First-principles data

[r²SCAN] orthorhombic GeNi [Pnma, orthorhombic], biaxially strained by -1% in the (001) plane: volume = 13.2 Å³/atom; vs experiment: unstrained GeNi (Pnma): volume = 13.40 Å³/atom (diffraction)
[LDA] GeSi3Sn2 [I-4m2, tetragonal], biaxially strained by +1% in the (001) plane: volume = 25.1 Å³/atom
[vdW-DF-cx] RbAgF6 [R-3m], at 1.5 GPa: volume = 15.6 Å³/atom
[HSE06+D3(BJ)] SSe2TeZr2 [Pm, monoclinic]: volume = 24.6 Å³/atom